DFT results

Experiment gives PdTe (P63/mmc) a = 4.152, c = 5.671 Å (NiAs-type hexagonal, powder X-ray diffraction) and a density of 9.18 g/cm³ (kotulskite, nickeline type). We ran r2SCAN on kotulskite (PdTe) and found that its unit-cell parameter a is 4.183 Å, its unit-cell parameter c is 5.734 Å, its theoretical density is 8.944 g/cm^3, its average nearest-neighbor distance ⟨dNN⟩ is 2.809 Å, its minimum first-shell distance around Te is 2.809 Å and its maximum distance from Te to its first-shell neighbors is 2.809 Å.
We ran r2SCAN on ordered Ga0.5Al0.5P0.625As0.375 in No. 25 and found that its unit-cell parameter a is 3.920 Å, its length of lattice vector b is 7.840 Å, its unit-cell parameter c is 11.06 Å, its theoretical density is 3.743 g/cm^3, its average nearest-neighbor distance ⟨dNN⟩ is 2.385 Å and its minimum first-shell distance around As is 2.432 Å.
We ran HSE06+D3 on CH5NSe2 in No. 7 (at 4 GPa) and found that its unit-cell parameter a is 3.881 Å, its length of lattice vector b is 5.349 Å, its unit-cell parameter c is 10.32 Å, its theoretical density is 2.930 g/cm^3 and its average nearest-neighbor distance ⟨dNN⟩ is 1.216 Å.
We ran PBEsol on Mn1 Ta1 V1 in No. 74 and found that its unit-cell parameter a is 4.918 Å, its length of lattice vector b is 4.924 Å, its unit-cell parameter c is 6.760 Å, its theoretical density is 11.64 g/cm^3 and its average nearest-neighbor distance ⟨dNN⟩ is 2.547 Å.
When O8 V2 W1 in No. 35 (+0.5% biaxial strain in the (001) plane) is calculated with r2SCAN, the unit-cell parameter a is 3.711 Å, the length of lattice vector b is 19.37 Å, the unit-cell parameter c is 3.950 Å, the theoretical density is 4.840 g/cm^3, the average nearest-neighbor distance ⟨dNN⟩ is 1.747 Å and the minimum first-shell distance around V is 1.604 Å.
We ran r2SCAN on Mo1 Ti2 Zn2 Zr1 in No. 65 (-1.5% uniaxial strain along [001]) and found that its unit-cell parameter a is 4.532 Å, its length of lattice vector b is 13.47 Å, its unit-cell parameter c is 3.248 Å, its theoretical density is 6.928 g/cm^3, its average nearest-neighbor distance ⟨dNN⟩ is 2.728 Å and its minimum first-shell distance around Zr is 2.788 Å.
As measured, Hf1 O4 Si1 (I41/amd) has a = 6.58, c = 5.98 Å (hafnon, zircon type, X-ray diffraction) and a density of 6.97 g/cm³ (hafnon (zircon type)). When Hf1 O4 Si1 in No. 141 is calculated with HSE06, the unit-cell parameter a is 6.560 Å, the unit-cell parameter c is 5.947 Å, the theoretical density is 7.024 g/cm^3, the average nearest-neighbor distance ⟨dNN⟩ is 1.703 Å, the minimum first-shell distance around Hf is 2.109 Å and the maximum distance from Hf to its first-shell neighbors is 2.249 Å.
We ran r2SCAN on Ba1 N1 O2 Ta1 in No. 123 and found that its unit-cell parameter a is 4.104 Å, its unit-cell parameter c is 4.107 Å, its theoretical density is 8.742 g/cm^3 and its average nearest-neighbor distance ⟨dNN⟩ is 2.223 Å.
When Ag1 C2 K1 N2 in No. 166 is calculated with HSE06 (remark: doubtful: two programs disagree under PBEsol), the unit-cell parameter a is 4.350 Å.
When C3 Si1 Ti1 W1 in No. 156 is calculated with r2SCAN, the unit-cell parameter a is 3.177 Å, the unit-cell parameter c is 8.301 Å, the theoretical density is 6.769 g/cm^3 and the average nearest-neighbor distance ⟨dNN⟩ is 1.949 Å.
We ran HSE06 on SrSc2FeO6 in R-3 and found that its unit-cell parameter a is 5.620 Å, its unit-cell parameter c is 13.69 Å, its theoretical density is 4.382 g/cm^3 and its average nearest-neighbor distance ⟨dNN⟩ is 1.992 Å.
We ran rev-vdW-DF2 on Cl6 Co1 Ni1 in No. 162 (+3% uniaxial strain along [0001]) and found that its unit-cell parameter a is 5.862 Å, its unit-cell parameter c is 5.808 Å, its theoretical density is 3.173 g/cm^3, its average nearest-neighbor distance ⟨dNN⟩ is 2.252 Å, its minimum first-shell distance around Co is 2.244 Å and its maximum distance from Co to its first-shell neighbors is 2.244 Å.
We ran r2SCAN on Co1 F6 Ga1 in No. 148 (at 2.5 GPa) and found that its unit-cell parameter a is 4.791 Å, its unit-cell parameter c is 13.22 Å, its theoretical density is 4.599 g/cm^3, its average nearest-neighbor distance ⟨dNN⟩ is 1.893 Å, its minimum first-shell distance around Co is 1.903 Å and its maximum distance from Co to its first-shell neighbors is 1.903 Å.
When FeGa2 in Fddd is calculated with HSE06 (remark: doubtful: two programs disagree under PBEsol), the unit-cell parameter a is 4.609 Å.
We ran r2SCAN on Mg6 Se1 Te5 in No. 12 and found that its unit-cell parameter a is 7.197 Å, its length of lattice vector b is 12.47 Å, its unit-cell parameter c is 7.190 Å, its theoretical density is 4.711 g/cm^3, its average nearest-neighbor distance ⟨dNN⟩ is 2.866 Å and its β (conventional cell) is 109.5 degrees.
When Al1 Mg2 Na1 S3 Se1 in No. 8 (+1% biaxial strain in the (010) plane) is calculated with HSE06, the unit-cell parameter a is 8.587 Å, the length of lattice vector b is 8.479 Å, the unit-cell parameter c is 6.701 Å, the theoretical density is 2.391 g/cm^3, the average nearest-neighbor distance ⟨dNN⟩ is 2.382 Å and the minimum first-shell distance around Se is 2.385 Å.
We ran r2SCAN on B4 Sr1 Ti1 in No. 191 and found that its unit-cell parameter a is 3.131 Å, its unit-cell parameter c is 7.720 Å, its theoretical density is 4.529 g/cm^3 and its average nearest-neighbor distance ⟨dNN⟩ is 2.091 Å.
We ran r2SCAN on Ga2Al2NAs3 in P-4m2 (+1.5% biaxial strain in the (001) plane) and found that its unit-cell parameter a is 3.875 Å, its unit-cell parameter c is 10.54 Å, its theoretical density is 4.533 g/cm^3, its average nearest-neighbor distance ⟨dNN⟩ is 2.316 Å, its minimum first-shell distance around As is 2.418 Å and its maximum distance from As to its first-shell neighbors is 2.430 Å.
We ran PBEsol on Co6 Ni1 Pt1 in No. 12 (+1.2% uniaxial strain along [100]) and found that its unit-cell parameter a is 7.986 Å, its length of lattice vector b is 3.523 Å, its unit-cell parameter c is 7.090 Å, its theoretical density is 11.32 g/cm^3, its average nearest-neighbor distance ⟨dNN⟩ is 2.433 Å and its minimum first-shell distance around Ni is 2.438 Å.
When Cu1 F1 O2 in No. 20 (-3% biaxial strain in the (001) plane) is calculated with r2SCAN+D3(BJ) (remark: doubtful), the unit-cell parameter a is 5.522 Å.
In the lab, C6H4S4 (P-1) shows a = 8.31, b = 12.78, c = 7.958 Å (100 K, X-ray diffraction, on the paper's own axes). When triclinic tetrathiafulvalene (C6H4S4) (at 2 GPa) is calculated with r2SCAN+D3(BJ), the unit-cell parameter a is 7.414 Å, the length of lattice vector b is 8.118 Å, the unit-cell parameter c is 12.26 Å, the theoretical density is 1.924 g/cm^3, the average nearest-neighbor distance ⟨dNN⟩ is 1.304 Å and the minimum first-shell distance around C is 1.077 Å.
When Cu2 Ge1 Hg1 Se3 Te1 in No. 8 (+2.4% uniaxial strain along [010]) is calculated with r2SCAN, the unit-cell parameter a is 8.364 Å, the length of lattice vector b is 8.527 Å, the unit-cell parameter c is 6.907 Å, the theoretical density is 6.416 g/cm^3, the average nearest-neighbor distance ⟨dNN⟩ is 2.474 Å and the minimum first-shell distance around Cu is 2.416 Å.
When Al7 Mo6 in No. 166 (-1% uniaxial strain along [0001]) is calculated with r2SCAN, the unit-cell parameter a is 5.036 Å, the unit-cell parameter c is 26.15 Å, the theoretical density is 6.631 g/cm^3, the average nearest-neighbor distance ⟨dNN⟩ is 2.538 Å, the minimum first-shell distance around Mo is 2.468 Å and the maximum distance from Mo to its first-shell neighbors is 3.161 Å.
When Pb3 S3 Se1 Sn1 in No. 160 is calculated with r2SCAN, the unit-cell parameter a is 4.232 Å, the unit-cell parameter c is 41.48 Å, the theoretical density is 7.090 g/cm^3 and the average nearest-neighbor distance ⟨dNN⟩ is 2.967 Å.